First-principles data

Within BEEF-vdW, NiAs-type AlAs in P63/mmc (+1% [0001] uniaxial strain) is found to have a volume per atom of 18.7 Å³/atom. Measurements on unstrained AlAs (F-43m) find a volume of 22.67 Å³/atom (diffraction).